Crystal & Space group & System & Method & Remark & Result & expt. \\
\hline
Sn2Ge4Se3Te3 & Cm & (010) surface, 6.3 Å film & rev-vdW-DF2 & doubtful: it includes the strain energy of another functional's geometry & surface formation energy 0.49 J/m² & - \\
cadmium cobaltite (CdCo2O4) & Fd-3m & - & HSE06 hybrid DFT & - & computed energy band gap 3.65 eV & - \\
Ba4Zr2TiNbO12 & I4/mmm & - & DFT (PBE) & - & theoretical density 6.152 g/cc; average distance from each atom to its closest neighbor 2.221 Å; a-axis length 8.303 Å; lattice parameter c 8.336 Å; average distance from Ti to its 6 nearest neighbors 2.052 Å; average distance from Nb to its 6 nearest neighbors 2.035 Å & - \\
TaSnS2 & P63/mmc & Se substituting for S, 1 in 16 & r2SCAN meta-GGA & - & ΔE_sub 0.60 eV & - \\
TaMoS2Se2 & P3m1 & neutral antisite Se on the S sublattice (SeS) (next to 3 Ta), 24-atom cell & PBE+D3(BJ) & - & mean radial shift ⟨Δr⟩ of the defect's first neighbours (negative if inward) 0.043 Å; maximum displacement of a host atom from its unrelaxed position 0.044 Å & - \\
ordered Si0.5Ge0.5 & P-3m1 & (11-20) slab, 5.9 Å film, hydrogen-capped & DFT (PBE) & - & electron affinity 3.15 eV & - \\
Co2AgCu & Cm & - & EAM (force field) & - & polycrystalline shear modulus in the Voigt-Reuss-Hill approximation 39.67 GPa; E_VRH 108.7 GPa; Poisson's ratio ν_H in the Hill approximation 0.370; polycrystalline P-wave velocity 4.582 km s⁻¹; polycrystalline shear wave velocity 2.080 km s⁻¹; θ_D from the mean sound velocity 296.2 K & - \\
wurtzite cadmium selenide & P63mc & (10-10) slab, 14.9 Å film & rSCAN & - & E_vac − E_VBM 5.99 eV & CdSe (P63mc): ionisation energy = 6.6 eV (photoemission threshold) \\
barium tungstate (BaWO4) & I41/amd & (110) slab, 8.5 Å film & DFT (PBEsol) & - & E_vac − E_VBM 7.17 eV & - \\
tetragonal Ba122 & I4/mmm & (101) slab, 7.5 Å film & DFT (PBE) & doubtful & vacuum work function 3.11 eV & BaFe2As2 (122-type iron arsenide, I4/mmm): work function = 1.8 eV ((001) face, photoemission spectroscopy) \\
Sn4Se5S3 & Cm & sheet, 1 layer & HSE06@PBE & - & computed energy band gap 1.53 eV & - \\
β-silicon nitride & P63/m & (0001) slab, 5.8 Å film & r2SCAN meta-GGA & doubtful: it includes the strain energy of another functional's geometry & surface formation energy 2.94 J/m² & Si3N4 (phase not stated): mean surface energy = 1.8 J/m² (clean powder) \\
FeCoNi6 & P4/mmm & neutral Ni vacancy (VNi) (next to 4 Co and 8 Ni), 32-atom cell, from the pure elements & PET-OMat-S (machine-learned potential) & - & defect formation enthalpy ΔH_f 1.72 eV & - \\
Hf2TiMoSi8 & P2 & - & DFT (PBEsol) & - & D(E) averaged from about 0.4 eV below to about 0.4 eV above E_F 0.330 states/eV per atom & - \\
FeCoNi & Imm2 & (100) slab, 4.9 Å film & DFT (PBE) & - & average distance from each atom to its closest neighbor 2.401 Å; height difference between the highest and lowest nuclei in the film 3.588 Å; shortest interatomic distance 2.353 Å & - \\
rock-salt barium telluride & Fm-3m & (110) slab, 19.7 Å film & HSE06 hybrid DFT & - & E_vac − E_VBM 4.41 eV & BaTe (cubic, Fm-3m): ionisation energy = 4.8 eV (298 K, photoelectric threshold) \\
Ni2MnIn & Fm-3m & - & MACE-MPA-0 (machine-learned potential) & - & volume 14.0 Å3/atom & volume = 13.96 Å³/atom (diffraction) \\
orthorhombic germanium selenide & - & atomically thin sheet, 4 layers & DFT-LDA & - & E_vac − E_VBM 4.94 eV & GeSe (orthorhombic (GeS-type, Pnma)): ionisation energy = 5.47 eV (photoemission) \\
aluminum arsenide (AlAs) & Cmc21 & neutral As vacancy (VAs), under -1% of biaxial strain in the (10-10) plane, 32-atom cell & DFT (PBEsol) & - & mean radial shift ⟨Δr⟩ of the defect's first neighbours (negative if inward) -0.323 Å; maximum displacement of a host atom from its unrelaxed position 0.505 Å & - \\
ScNbC2 & R-3m & (11-20) slab, 4.8 Å film & DFT (PBE) & - & average distance from each atom to its closest neighbor 2.174 Å; height difference between the highest and lowest nuclei in the film 3.161 Å; shortest interatomic distance 2.130 Å & - \\
HfTi4Se10 & P-3m1 & - & PBE+D3(BJ) & - & a-axis length 3.536 Å; lattice parameter c 29.39 Å & - \\
RhGe & Pnma & - & DFT (PBE) & - & formation enthalpy -0.54 eV atom⁻¹ & formation enthalpy = -0.59 eV per atom (by direct synthesis calorimetry) \\
α-Bi2SeO5 & Aem2 & Ge substituting for Bi (3-fold site), 1 in 8 & HSE06@PBE & - & computed HOMO-LUMO gap 1.610 eV; total magnetization of the cell 1 μB; max. atomic spin moment m_s 0.218 μB & - \\
NaSi2N3 & Cmc21 & (110) slab, 9.5 Å film & revTPSS & - & electron affinity 1.22 eV & - \\
AgBi2S3Br & P21/m & (010) slab, 10.0 Å film & rSCAN & - & E_vac − E_VBM 5.50 eV & - \\
La3Ag3AuSn4 & Cm & - & DFT (PBEsol) & - & D(E) averaged from about 0.4 eV below to about 0.4 eV above E_F 0.303 states/eV per atom; energy of mixing ΔE_mix (reference states: La3Ag4Sn4 and La3Au4Sn4, both in space group C2/m) -5.497 meV atom⁻¹ & - \\
ordered W0.5Mo0.5O3 & Pmn21 & atomically thin sheet, 2 layers & r²SCAN+rVV10 & - & average distance from each atom to its closest neighbor 1.776 Å; thickness between the outermost atoms 13.32 Å; average spacing between adjacent layers 6.980 Å & - \\
AlInO3 & P63/mmc & - & PBE0@PBE & - & computed direct gap E_g,dir 5.063 eV & - \\
VMoC & I-4m2 & - & r2SCAN meta-GGA & - & D(E) averaged from about 0.4 eV below to about 0.4 eV above E_F 0.717 states/eV per atom & - \\
α-Sr2VO4 & I4/mmm & - & HSE06 hybrid DFT & - & max. atomic spin moment m_s 0.825 μB & - \\
ordered Si0.5Ge0.25Sn0.25 & P3m1 & neutral antisite Si on the Sn sublattice (SiSn), 36-atom cell, from the pure elements & MS2 & doubtful: it includes the strain energy of another functional's geometry & defect formation enthalpy ΔH_f -0.42 eV & - \\
ordered Sc0.5In0.5N & P4/mmm & (110) slab, 11.4 Å film & DFT (PBE) & - & electron affinity 3.68 eV & - \\